Computed values

Task: estimate the optB88-vdW result for tetragonal LaSc (space group P4/mmm, #123) (+2% biaxial strain in the (001) plane, other dimensions held).
Answer: calculated E_gap 0.0 eV

Q: What does r2SCAN give for rhombohedral Al2PSb (space group R3m, #160) (+1.6% biaxial strain in the (0001) plane)?
A: The calculated E_gap is 0.8 eV.

Q: What does GW (G0W0@PBE) give for wurtzite cadmium telluride?
A: The calculated E_gap is 1.5 eV.
In the lab, CdTe (P63mc) shows a band gap of 1.47 eV (film, UV-Vis absorption).

Q: What does PW91 give for monoclinic ZnSiO3 (zinc metasilicate) (space group C2/m, #12) (-2.25% uniaxial strain along [010])?
A: The calculated E_gap is 2.8 eV.

Task: estimate the r2SCAN result for trigonal LaScSe3 (space group P3m1, #156).
Answer: calculated E_gap 1.7 eV

Q: What does revPBE give for hexagonal Cu2TeSe (space group P-6m2, #187) (-2% biaxial strain in the (0001) plane)?
A: The calculated E_gap is 0.0 eV.

Task: estimate the LAK result for trigonal Ca3O2Se (space group P-3m1, #164).
Answer: calculated E_gap 2.0 eV

Q: What does PBEsol give for monoclinic GaNbS2Se2 (space group Pm, #6)?
A: The calculated E_gap is 0.0 eV.

Q: What does PBE0 give for cubic Cs2LiSbCl6 (space group Fm-3m, #225) (at 4 GPa)?
A: The calculated E_gap is 4.4 eV.

Q: What does TPSS give for trigonal Mn2AsBr (space group P3m1, #156) (on the lattice of Mn2PBr)?
A: The calculated E_gap is 0.0 eV.

Q: What does PBEsol give for monoclinic LaYN2 (space group C2/m, #12) (remark: doubtful: the gap is so narrow that the bands may be crossed or inverted)?
A: The calculated E_gap is 0.1 eV.

Q: What does HSE06@PBE give for rhombohedral InGaO3 (space group R32, #155) (-1.5% biaxial strain in the (0001) plane)?
A: The calculated E_gap is 3.0 eV.
Measurements on unstrained InGaO3 (β-Ga2O3 type, C2/m) find a band gap of 3.3 eV (approximate).

Q: What does r2SCAN give for tetragonal YGaAl2N4 (space group P-42m, #111)?
A: The calculated E_gap is 2.3 eV.

Task: estimate the PBEsol0 result for trigonal S (sulfur) (space group P3121, #152).
Answer: calculated E_gap 4.3 eV
In experiments on S (Fddd), the band gap is 2.6 eV (300 K).

Q: What does PBE+D3(BJ) give for trigonal Cd2SbBr (space group P3m1, #156) (at 2 GPa)?
A: The calculated E_gap is 0.0 eV.

Q: What does WC give for cubic Au2AgCu (space group Fm-3m, #225) (on the lattice of Pt2AgCu)?
A: The calculated E_gap is 0.0 eV.

Task: estimate the LDA result for hexagonal TaTiS2Te2 (space group P-6m2, #187).
Answer: calculated E_gap 0.0 eV

Task: estimate the GW (G0W0@PBEsol) result for tetragonal YScInN3 (space group I4mm, #107) (+2% biaxial strain in the (100) plane).
Answer: calculated E_gap 1.3 eV

Q: What does HSE06 give for orthorhombic ScNbO4 (scandium niobate) (space group Cmmm, #65)?
A: The calculated E_gap is 3.5 eV.
When ScNbO4 (monoclinic wolframite-type, P2/c) is measured, the band gap is 4.8 eV (powder, UV-vis diffuse reflectance).

Task: estimate the PBE result for trigonal Sn2Si4C5Ge (space group P3m1, #156).
Answer: calculated E_gap 0.0 eV

Task: estimate the PBEsol result for hexagonal CaCu5 (space group P6/mmm, #191) (+1% biaxial strain in the (0001) plane).
Answer: calculated E_gap 0.0 eV

Task: estimate the HSE06@PBE result for a free-standing 2D crystal of Mo2SeS3 (+0.8% biaxial strain in its plane).
Answer: calculated E_gap 2.0 eV

Task: estimate the LDA result for alpha-Hg2MoO4 (space group C2/c) (+1.6% uniaxial strain along [001]).
Answer: calculated E_gap 1.5 eV

Q: What does HSE06@PBE give for orthorhombic LaAlO3 (lanthanum aluminate) (space group Cmcm, #63)?
A: The calculated E_gap is 6.1 eV.
When LaAlO3 (perovskite) is measured, the band gap is 5.6 eV (d-state bandgap).